Computed values

| Compound | Symmetry | Case | Functional | Result | expt. |
|---|---|---|---|---|---|
| Cd2SeTe | P4/mmm | - | GGA-PBEsol | density of electronic states g(E) within roughly 0.2 eV on either side of the Fermi level 0.371 states/eV per atom; ⟨v_F⟩ 4.758 10⁵ m/s | - |
| hafnium titanium telluride (Hf2TiTe6) | P-3m1 | - | rev-vdW-DF2 | density of electronic states g(E) within roughly 0.2 eV on either side of the Fermi level 0.350 states/eV per atom | - |
| Cu3Sb | I4/mmm | - | r2SCAN+rVV10 | density of electronic states g(E) within roughly 0.2 eV on either side of the Fermi level 0.349 states/eV per atom; ⟨v_F⟩ 8.930 10⁵ m/s | - |
| LaMn2AlGaSi | P4mm | - | LDA | density of electronic states g(E) within roughly 0.2 eV on either side of the Fermi level 0.742 states/eV per atom; spin polarization near the Fermi level -62.47 %; maximum site-projected spin moment 0.637 μ_B | - |
| scandium molybdenum boride (ScMoB2) | Amm2 | - | optB88-vdW | density of electronic states g(E) within roughly 0.2 eV on either side of the Fermi level 0.385 states/eV per atom; ⟨v_F⟩ 4.223 10⁵ m/s | - |
| LaTiPd2 | P4/mmm | on the lattice of LaScPd2 | r2SCAN+SOC | density of electronic states g(E) within roughly 0.2 eV on either side of the Fermi level 1.090 states/eV per atom | - |
| tantalum titanium nitride (Ta3Ti3N4) | P4mm | - | HSE | density of electronic states g(E) within roughly 0.2 eV on either side of the Fermi level 0.422 states/eV per atom | - |
| scandium titanium phosphide (ScTiP2) | R-3m | at 20 GPa | LDA | density of electronic states g(E) within roughly 0.2 eV on either side of the Fermi level 0.451 states/eV per atom; ⟨v_F⟩ 4.813 10⁵ m/s | - |
| MnCo3 intermetallic | R-3m | - | HSE | density of electronic states g(E) within roughly 0.2 eV on either side of the Fermi level 0.116 states/eV per atom; spin polarization near the Fermi level 94.88 %; maximum site-projected spin moment 3.995 μ_B | Co0.75Mn0.25 (alloy, Fm-3m): ordered moment = 0.6 μB (for Co, average moment) |
| SrRhGa intermetallic | P4/nmm | -1.5% biaxial strain in the (001) plane | r²SCAN | density of electronic states g(E) within roughly 0.2 eV on either side of the Fermi level 0.282 states/eV per atom; energy difference ΔE with respect to the unstrained lattice 4.266 meV/atom; mean in-plane stress σ_∥ (positive = tensile) -1.889 GPa | - |
| lanthanum indium silicide (LaInSi2) | P-3m1 | - | SCAN+rVV10 | density of electronic states g(E) within roughly 0.2 eV on either side of the Fermi level 0.265 states/eV per atom | - |
| Mg2InN | R-3m | - | OFR2 | density of electronic states g(E) within roughly 0.2 eV on either side of the Fermi level 0.279 states/eV per atom; ⟨v_F⟩ 5.449 10⁵ m/s | - |
| FePt2Zn | P4/mmm | - | PBEsol+SOC | density of electronic states g(E) within roughly 0.2 eV on either side of the Fermi level 0.494 states/eV per atom; maximum site-projected spin moment 2.987 μ_B; maximum magnitude of the site-projected orbital moment 0.069 μ_B | - |
| lanthanum silver silicide (LaAg3Si2) | Cmmm | - | SOGGA | density of electronic states g(E) within roughly 0.2 eV on either side of the Fermi level 0.350 states/eV per atom | - |
| W2IrNi | P4/mmm | on the lattice of W2IrRh | r²SCAN | density of electronic states g(E) within roughly 0.2 eV on either side of the Fermi level 0.842 states/eV per atom; ⟨v_F⟩ 3.887 10⁵ m/s | - |
| ReAg8 intermetallic | I4/mmm | on the lattice of RePt8 | optB86b-vdW+SOC | density of electronic states g(E) within roughly 0.2 eV on either side of the Fermi level 0.652 states/eV per atom; maximum site-projected spin moment 0.521 μ_B; maximum magnitude of the site-projected orbital moment 0.210 μ_B | - |
| ZrIrCu intermetallic | Cmcm | - | r2SCAN+D3(BJ)-ATM+SOC | density of electronic states g(E) within roughly 0.2 eV on either side of the Fermi level 0.542 states/eV per atom | - |
| trigonal barium disilicide | P-3m1 | +0.75% biaxial strain in the (10-10) plane | GGA-PBEsol | density of electronic states g(E) within roughly 0.2 eV on either side of the Fermi level 0.374 states/eV per atom; ⟨v_F⟩ 5.883 10⁵ m/s; energy difference ΔE with respect to the unstrained lattice 1.000 meV/atom; mean in-plane stress σ_∥ (positive = tensile) 0.737 GPa | - |
| strontium cobalt copper oxide (SrCoCu2O4) | P4/mmm | - | mTASK | density of electronic states g(E) within roughly 0.2 eV on either side of the Fermi level 0.420 states/eV per atom; spin polarization near the Fermi level -37.84 %; maximum site-projected spin moment 2.803 μ_B | - |
| VFeCoSi | F-43m | - | LDA | density of electronic states g(E) within roughly 0.2 eV on either side of the Fermi level 0.672 states/eV per atom; ⟨v_F⟩ 1.821 10⁵ m/s; spin polarization near the Fermi level 72.55 %; maximum site-projected spin moment 0.974 μ_B | - |
| fcc copper | - | +3.6% shear strain between [001] and [110] | GGA-PBEsol | density of electronic states g(E) within roughly 0.2 eV on either side of the Fermi level 0.299 states/eV per atom; ⟨v_F⟩ 10.85 10⁵ m/s; orientationally averaged unscreened plasma frequency 9.114 eV; mean ρ_0 × λ over crystal directions 6.478 10⁻¹⁶ Ω m²; energy difference ΔE with respect to the unstrained lattice 4.162 meV/atom; tangential stress 3.346 GPa | unstrained Cu (Fm-3m): plasma energy = 9.3 eV (bulk, Drude parameter) |
| calcium gold phosphide (CaAu2P4) | I4/mmm | - | HSE | density of electronic states g(E) within roughly 0.2 eV on either side of the Fermi level 0.221 states/eV per atom | - |
| titanium tungsten nitride (TiW3N4) | P-6m2 | - | HSE | density of electronic states g(E) within roughly 0.2 eV on either side of the Fermi level 0.278 states/eV per atom | - |
| β-Sn | I41/amd | - | GGA-PBEsol | density of electronic states g(E) within roughly 0.2 eV on either side of the Fermi level 0.467 states/eV per atom; ⟨v_F⟩ 12.85 10⁵ m/s; orientationally averaged unscreened plasma frequency 9.117 eV; basal-plane Drude plasma energy ħω_p 9.398 eV; intraband plasma frequency ω_p (E ∥ c) 8.527 eV; mean ρ_0 × λ over crystal directions 8.290 10⁻¹⁶ Ω m² | - |